Calculated properties

Experiment gives SrI2 (Pnma) a volume of 42.38 Å³/atom (diffraction). orthorhombic SrI2 (Pnma, #62) was studied in r²SCAN+rVV10, where its volume equals 42.3 A^3/atom.
Within r2SCAN meta-GGA, ScNbAs2 (R3m) is found to have a plasma frequency ω_p of 0.64 eV, an rms Fermi velocity ⟨v_F²⟩^(1/2) of 2.92 ×10⁵ m/s, a ρ_0λ product of 480 ×10⁻¹⁶ Ω m², a minimum unscreened plasma frequency of 0.22 eV, a maximum plasma frequency of 0.77 eV and a figure of merit ρλ along the optimal transport axis of 354 ×10⁻¹⁶ Ω m².